Simulation summary

According to HSE06, FeMoO₄ (iron molybdenum oxide) (space group #2) has a calculated direct band gap of 1.92 eV and a bandgap calculated with spin–orbit coupling (SOC) of 1.89 eV.
According to HSE06, layered NbLiO₂ has a calculated direct band gap of 2.40 eV.
At the HSE06 level, Bi4ZrSi5O18 (space group Pm) shows a calculated direct band gap of 5.17 eV, a ρ of 5.55 g/cc and a formation energy ΔEcp relative to the most competing phases of 60 meV per atom.
At the HSE06 level, Cu₂WO₄ (copper tungsten oxide) (space group #2) shows a calculated direct band gap of 2.35 eV and a bandgap calculated with spin–orbit coupling (SOC) of 2.29 eV. When Cu2WO4 (P1) is measured, the band gap is 1.97 eV (powder, diffuse reflectance).
At the HSE06 level, AgMg₂InSe₄ (silver magnesium indium selenide) (space group #8) shows a calculated direct band gap of 1.13 eV.
According to HSE06, Sr₂Ga₂O₅ (strontium gallium oxide) (space group #61) has a calculated direct band gap of 4.82 eV.
According to r²SCAN, SrTcO₃ (strontium technetium oxide) (space group #62) has a calculated direct band gap of 1.44 eV.
At the HSE06 level, Cd₂HgSe₂S (space group #156) shows a calculated direct band gap of 0.79 eV, a ρ of 6.09 g/cc and a formation energy ΔEcp relative to the most competing phases of 11 meV per atom.
At the r²SCAN level, BaHfB₂O₆ (space group #148) shows a calculated direct band gap of 5.42 eV.
At the HSE06 level, NaV₃O₇ (sodium vanadium oxide) (space group #5) shows a calculated direct band gap of 2.25 eV.
According to HSE06, AlLa₅Si₂O₁₃ (space group #6) has a calculated direct band gap of 6.15 eV and a bandgap calculated with spin–orbit coupling (SOC) of 6.11 eV.
According to HSE06, Ca3SnSe4 (space group P4/mmm) has a calculated direct band gap of 0.65 eV.
According to HSE06, AgGaI₄ (silver gallium iodide) (space group #82) has a calculated direct band gap of 3.34 eV.
At the HSE06 level, OsSbTe (space group #14) shows a calculated direct band gap of 1.78 eV.
According to r²SCAN, cubic HfO2 (space group Fm-3m) has a calculated direct band gap of 4.36 eV. In the lab, HfO2 (monoclinic, P21/c) shows a smallest direct gap of 5.61 eV (powder, 300 K, diffuse reflectance).
At the HSE06 level, NbTlOBr₄ (space group #5) shows a calculated direct band gap of 2.10 eV and a bandgap calculated with spin–orbit coupling (SOC) of 1.72 eV.